ZrTaSi4 [No. 22], +1% [001] uniaxial strain; DFT (PBEsol); unit-cell parameter a 4.913 Å; b 8.419 Å; c 8.858 Å; density ρ 6.971 g/cm^3; mean NN distance 2.607 Å; shortest Zr–X distance (X in the first shell) 2.652 Å
tetragonal CaTiO3 [No. 140], (001)-plane biaxial strain: +1%; DFT (PBE); unit-cell parameter a 5.463 Å; c 7.780 Å; density ρ 3.888 g/cm^3; mean NN distance 2.061 Å; shortest Ca–X distance (X in the first shell) 2.452 Å; maximum first-shell bond length around calcium 2.732 Å; vs experiment: unstrained CaTiO3 (I4/mcm): a = 5.498, c = 7.783 Å (298 K, diffraction); unstrained CaTiO3 (perovskite, Pnma): density = 4 g/cm³ (approximate)
NaCrSe2 [No. 12], at 2 gigapascals; DFT (PBE) (remark: not the ground state); unit-cell parameter a 6.379 Å; b 3.734 Å; c 7.135 Å; density ρ 4.781 g/cm^3; mean NN distance 2.646 Å; shortest Na–X distance (X in the first shell) 2.938 Å
WCrP2Cl2 [No. 187]; rev-vdW-DF2; unit-cell parameter a 2.959 Å; c 12.88 Å; density ρ 6.269 g/cm^3; mean NN distance 2.443 Å; shortest Cl–X distance (X in the first shell) 2.527 Å; maximum first-shell bond length around chlorine 2.527 Å
Ta2NbWAl12 [No. 47], at 10 gigapascals; DFT (PBEsol); unit-cell parameter a 3.749 Å; b 7.466 Å; c 8.271 Å; density ρ 6.903 g/cm^3; mean NN distance 2.641 Å; shortest W–X distance (X in the first shell) 2.631 Å
3R-WS2 [No. 160]; PBE+D3(BJ); unit-cell parameter a 3.157 Å; c 18.12 Å; density ρ 7.894 g/cm^3; mean NN distance 2.407 Å; vs experiment: a = 3.162, c = 18.35 Å (3R), density = 7.73 g/cm³ (3R)
MnNiPI [No. 156]; DFT (PBE); unit-cell parameter a 3.617 Å; c 6.549 Å; density ρ 6.077 g/cm^3; mean NN distance 2.474 Å
Li2VO3 [No. 9], spin-restricted; DFT (PBE); unit-cell parameter a 5.147 Å; b 8.540 Å; c 4.986 Å; density ρ 3.692 g/cm^3; mean NN distance 1.947 Å
PdAu [R-3m], +2.25% biaxial strain in the (10-10) plane; DFT (PBEsol); unit-cell parameter a 2.795 Å; c 14.09 Å; density ρ 15.51 g/cm^3; mean NN distance 2.795 Å; shortest Au–X distance (X in the first shell) 2.795 Å; maximum first-shell bond length around gold 2.893 Å
α-BeO, (0001)-plane biaxial strain: +1.2%; DFT (PBE); unit-cell parameter a 2.746 Å; c 4.388 Å; density ρ 2.899 g/cm^3; mean NN distance 1.664 Å; shortest O–X distance (X in the first shell) 1.664 Å; maximum first-shell bond length around oxygen 1.672 Å; vs experiment: unstrained BeO (P63mc): a = 2.69 Å; unstrained BeO (wurtzite, P63mc): density = 3.03 g/cm³
CaMg2Bi2 [P-3m1]; DFT (PBEsol); unit-cell parameter a 4.731 Å; c 7.597 Å; density ρ 5.712 g/cm^3; mean NN distance 2.986 Å; vs experiment: a = 4.733, c = 7.678 Å (CaAl2Si2 type, trigonal, 300 K, neutron powder diffraction), density = 5.8 g/cm³ (Al2CaSi2 type, direct density measurement)
PbSn3O4, two-dimensional (2D) nanosheet, uniaxial strain of +1.2% parallel to the shortest primitive vector; DFT (PBEsol); unit-cell parameter a 4.114 Å; b 7.089 Å; mean NN distance 2.194 Å; out-of-plane distance between the outermost atoms 2.407 Å; shortest Sn–X distance (X in the first shell) 2.148 Å; maximum first-shell bond length around tin 2.284 Å
Zn4InGaO7 [No. 194], (0001)-plane biaxial strain: -2.4%; DFT (PBE); unit-cell parameter a 3.245 Å; c 33.97 Å; density ρ 5.983 g/cm^3; mean NN distance 1.987 Å; shortest O–X distance (X in the first shell) 1.874 Å; maximum first-shell bond length around oxygen 2.191 Å; vs experiment: unstrained Zn4InGaO7 ((1,4)-type, P63/mmc): a = 3.284, c = 32.89 Å
Na4TeO5 [P-1], +3.6% biaxial strain in the (001) plane; DFT (PBEsol); unit-cell parameter a 5.912 Å; b 5.946 Å; c 8.463 Å; density ρ 3.811 g/cm^3; mean NN distance 2.111 Å; shortest O–X distance (X in the first shell) 1.918 Å; vs experiment: Na4TeO5 (P-1): a = 5.563, b = 5.714, c = 8.462 Å (on the paper's own axes)
TiMoN2 [No. 164], (0001)-plane biaxial strain: +1.5%; DFT (PBE); unit-cell parameter a 2.907 Å; c 5.530 Å; density ρ 7.049 g/cm^3; mean NN distance 2.159 Å; shortest Ti–X distance (X in the first shell) 2.143 Å; maximum first-shell bond length around titanium 2.143 Å
NaLiAl2O4 [No. 7], (100)-plane biaxial strain: +2%; DFT (PBE); unit-cell parameter a 5.034 Å; b 6.945 Å; c 5.513 Å; density ρ 2.548 g/cm^3; mean NN distance 1.860 Å; shortest Al–X distance (X in the first shell) 1.751 Å